DFT results

compound; symmetry; case; functional; remark; result; experimental value
Al1 Ga4 In1 P6; P3m1; -; r2SCAN meta-GGA; -; volume per atom 21.2 Å3/atom; -
Al1 Cd1; Pm3̄m; -; DFT (PBE); -; calculated band gap 0.00 eV; -
RuCo2; P-3m1; on the lattice of RuIr2; AM05; -; net magnetic moment μ 1.29 μB per atom; -
trirutile Ta₂CrO₆; P4₂/mnm; -; PBE+U; -; net magnetic moment μ 0.00 μB per atom; -
N5 Nb3 Ru2; R3̄m; at 12 GPa; r2SCAN meta-GGA; -; N(E) within ~0.2 eV of EF 0.300 states/eV per atom; -
barium hydride chloride; P6₃/mmc; -; DFT (PBE); without LO-TO splitting; maximum zone-center phonon frequency (no LO-TO splitting) 894 cm⁻¹; -
O1 S1 W1; P6̄m2; -; rev-vdW-DF2; -; softest optical mode frequency at q = 0 (negative if unstable) 20.38 cm⁻¹; -
PAsO4; Pnma; -0.8% biaxial strain in the (001) plane; r2SCAN+rVV10; -; volume per atom 12.3 Å3/atom; unstrained PAsO4 (Pnma): volume = 12.71 Å³/atom (diffraction)
Fe1 Nb1 O6 Sn2; P4/mmm; -; DFT (PBE); -; net magnetic moment μ 0.31 μB per atom; -
Co1 Fe1 Pd2; Fm3̄m; on the lattice of FeCoNi2; DFT (PBE); -; "N(E) within ~0.2 eV of EF 1.411 states/eV per atom; average electron speed at the Fermi level 2.608 10⁵ m/s; spin polarisation near the Fermi level -54.09 %; highest spin moment of any atom 2.674 μB"; -
Ag3 Cu2 Ni1 Sn2; Amm2; -; PET-OMat-S (machine-learned potential); -; volume per atom 16.8 Å3/atom; -
Cu6 Ga1 Sn1; Pmm2; +1.6% biaxial strain in the (001) plane; PET-OMAD-S (machine-learned potential); -; volume per atom 13.1 Å3/atom; -
Au4In7Bi; Amm2; +2.4% biaxial strain in the (100) plane, other dimensions held; DFT (PBE); doubtful; energy relative to the unstrained structure 9.598 meV atom⁻¹; -
ZnSiN2; P3m1; +3% biaxial strain in the (11-20) plane; DFT (PBE); without LO-TO splitting; maximum zone-center phonon frequency (no LO-TO splitting) 942 cm⁻¹; -
Mg2SnSiO6; R3; -; DFT (PBEsol); -; directionally averaged hole effective mass (harmonic mean) 2.117 m_e; -
Nb1 Si8 V2 W1; Pmmm; -; PET-OMat-S (machine-learned potential); -; formation energy from the elements -0.39 eV/atom; -